First-principles data

Sc (Fm-3m) | DFT (PBEsol) | density 3.166 g/cm^3 | average nearest-neighbor distance ⟨d<sub>NN</sub>⟩ 3.219 Å | a 4.552 Å | avg. NN distance at the Sc site (12 neighbors) 3.219 Å; vs experiment: a = 4.541 Å (diffraction); Sc (hexagonal, P63/mmc): density 2.989 g/cm³
tetragonal K2SnCl6 (P4/mnc) | DFT (PBE) | density 2.531 g/cm^3 | average nearest-neighbor distance ⟨d<sub>NN</sub>⟩ 2.657 Å | a 7.157 Å | c-axis lattice parameter 10.49 Å | closest interatomic contact involving tin 2.467 Å; vs experiment: a = 7.058, c = 9.978 Å (diffraction); K2SnCl6 (Fm-3m): density 2.7 g/cm³ (specific gravity)
WTa<sub>3</sub> (#123) | DFT (PBEsol) | density 17.70 g/cm^3 | average nearest-neighbor distance ⟨d<sub>NN</sub>⟩ 2.808 Å | a 4.588 Å | c-axis lattice parameter 3.240 Å | avg. NN distance at the Ta site (8 neighbors) 2.808 Å
copper thiogallate (CuGaS<sub>2</sub>) (#31) | DFT (PBEsol) | density 5.256 g/cm^3 | average nearest-neighbor distance ⟨d<sub>NN</sub>⟩ 2.376 Å | a 3.457 Å | lattice parameter b 3.456 Å | c-axis lattice parameter 10.44 Å | avg. NN distance at the Cu site (4 neighbors) 2.409 Å; vs experiment: CuGaS2 (gallite, I-42d): density 4.4 g/cm³
copper iron tin selenide (Cu<sub>2</sub>FeSnSe<sub>4</sub>) (#121) | DFT (PBE) | density 5.421 g/cm^3 | average nearest-neighbor distance ⟨d<sub>NN</sub>⟩ 2.455 Å | a 5.778 Å | c-axis lattice parameter 11.33 Å | avg. NN distance at the Fe site (4 neighbors) 2.420 Å; vs experiment: density 5.59 g/cm³ (tetragonal, X-ray density), a = 5.694 Å (tetragonal)
WZrGe2Si2 (Amm2) | DFT (PBE) | density 8.304 g/cm^3 | average nearest-neighbor distance ⟨d<sub>NN</sub>⟩ 2.736 Å | a 9.481 Å | lattice parameter b 4.768 Å | c-axis lattice parameter 8.431 Å | avg. NN distance at the Zr site (10 neighbors) 2.772 Å
L21 ZnCo<sub>2</sub>Ge | DFT (PBE) | density 8.966 g/cm^3 | average nearest-neighbor distance ⟨d<sub>NN</sub>⟩ 2.487 Å | a 5.744 Å | avg. NN distance at the Zn site (8 neighbors) 2.487 Å; vs experiment: a = 5.74 Å (MnCu2Al type)
rock-salt ytterbium(II) selenide (#225), ε<sub>biax</sub> = +3% in the (001) plane | DFT (PBEsol) | density 8.159 g/cm^3 | average nearest-neighbor distance ⟨d<sub>NN</sub>⟩ 2.880 Å
InGaS<sub>2</sub> (#164) | PBE+D3(BJ) | density 4.333 g/cm^3 | average nearest-neighbor distance ⟨d<sub>NN</sub>⟩ 2.442 Å | a 3.723 Å | c-axis lattice parameter 15.88 Å | avg. NN distance at the S site (3 neighbors) 2.442 Å
Pd6Ge2Si (P-62m), P-62m order with 42% unlike pairs | DFT (PBE) | density 9.898 g/cm^3 | average nearest-neighbor distance ⟨d<sub>NN</sub>⟩ 2.522 Å | a 6.662 Å | c-axis lattice parameter 7.087 Å
Mn<sub>6</sub>IrNi (#187) | DFT (PBE) | density 10.68 g/cm^3 | average nearest-neighbor distance ⟨d<sub>NN</sub>⟩ 2.438 Å | a 5.102 Å | c-axis lattice parameter 4.006 Å | avg. NN distance at the Ni site (12 neighbors) 2.535 Å
Pb<sub>3</sub>Si (#187) | DFT (PBEsol) | density 9.807 g/cm^3 | average nearest-neighbor distance ⟨d<sub>NN</sub>⟩ 3.011 Å | a 3.351 Å | c-axis lattice parameter 22.62 Å | avg. NN distance at the Pb site (4 neighbors) 3.263 Å